Computed values

SCAN gives antifluorite Na₂Se a theoretical E_gap of 2.69 eV.
r2SCAN+rVV10 gives monoclinic InAlHfO₅ (P2/m, no. 10) a theoretical E_gap of 3.92 eV.
r2SCAN+U gives monoclinic InTiF₄ (C2/c, no. 15) a theoretical E_gap of 1.77 eV.
r2SCAN predicts that triclinic CuPt₂ScO₆ (P1̄, no. 2) has a theoretical E_gap of 0.00 eV.
r2SCAN predicts that orthorhombic Ni₂Pd₆B (Pmmm, no. 47) has a theoretical E_gap of 0.00 eV.
revTPSS predicts that trogtalite (CoSe₂) has a theoretical E_gap of 0.00 eV. In experiments on it, the band gap is 0 eV (a metal, no gap).
r2SCAN gives Mn4Co8Ge3P (I4/mmm) a theoretical E_gap of 0.00 eV.
HSE06 predicts that rhombohedral CuZnAuS₂ (R3m, no. 160) has a theoretical E_gap of 0.76 eV.